Computed values

crystal & symmetry & measured & functional & remark & formation energy from the elements [eV/atom] \\
\hline
MgTlAs & P4/nmm & - & DFT (r2SCAN) & - & -0.42 \\
KN3 & P4/mmm & KN3 (I4/mcm): formation enthalpy = -0.33 kcal/mol & DFT (LDA) & - & -0.42 \\
Ca₃Cu₂O₅ & #71 & - & BLYP & - & -2.19 \\
SrC₂N₂Se₂ & #15 & - & DFT (r2SCAN) & - & -0.45 \\
TiZrO₄ & #26 & TiZrO4 (alloy, Pbcn): formation enthalpy = -2024 kJ/mol (298 K, oxide-melt solution calorimetry) & DFT-PBEsol & - & -3.21 \\
In3GaO6 & R3 & - & DFT (r2SCAN) & - & -1.87 \\
LaCu₃ & #166 & - & DFT-PBEsol & - & -0.12 \\
LaNiGe₂Si & #107 & - & DFT-PBEsol & - & -0.71 \\
Sn₂NbTe₆ & #12 & - & PET-MAD-S 1.6 (machine-learned potential) & doubtful: it includes the strain energy of another functional's geometry & -0.25 \\
Hg5SSe4 & I-4 & - & PBEsol+D3(BJ) & doubtful: it includes the strain energy of another functional's geometry & -0.14 \\
LiGaSSe & #160 & - & HSE06+D3(BJ) & - & -0.77 \\
Ba2Cu2STeSe & Cm & - & vdW-DF-cx & - & -1.23 \\
MgSnO₃ & #62 & - & MACE-MPA-0 (machine-learned potential) & - & -2.17 \\
Sr2Mn2OSe2F2 & I4/mmm & - & DFT (r2SCAN) & - & -2.59 \\
SrMg₂ZnGa & #107 & - & hybrid DFT (HSE06) & doubtful: it includes the strain energy of another functional's geometry & -0.24 \\
RuCu₃ & #187 & - & DFT (r2SCAN) & - & 0.18 \\
Sc₄InN₅ & #87 & - & DFT-PBEsol & - & -1.59 \\
CaLi2InS4 & I-42m & - & hybrid DFT (HSE06) & - & -1.11 \\
Ba₂SrAg & #123 & - & DFT-PBEsol & - & -0.11 \\
Mg3CdO4 & Imm2 & - & DFT-PBEsol & - & -2.27 \\
AgAlSnSe₄ & #82 & - & DFT-PBEsol & - & -0.47 \\
MgZn4O5 & R3m & - & DFT-PBEsol & - & -1.72 \\
MnGaSi & #139 & - & DFT (LDA) & - & -0.27 \\
KAgO2 & C2/c & - & MS1 & - & -0.81 \\
Cr₃N & #182 & - & hybrid DFT (HSE06) & - & 0.63 \\
MnIrPtAu & Pmmm & - & PET-OMat-S (machine-learned potential) & not the ground state & -0.06 \\
CsRbK₂O₄ & #5 & - & DFT (r2SCAN) & - & -1.14 \\
BaSrPdO2Se & I4/mmm & - & DFT-PBEsol & - & -1.76 \\
ZrWIr₆ & #123 & - & PET-OMat-S (machine-learned potential) & - & -0.57 \\
KSrHf₂O₆ & #123 & - & OFR2 & - & -3.07 \\
Sn₆Si₅Ge & #8 & - & MACE-MPA-0 (machine-learned potential) & - & 0.11 \\
AgCu₂Sn & #40 & - & DFT-PBEsol & - & 0.03 \\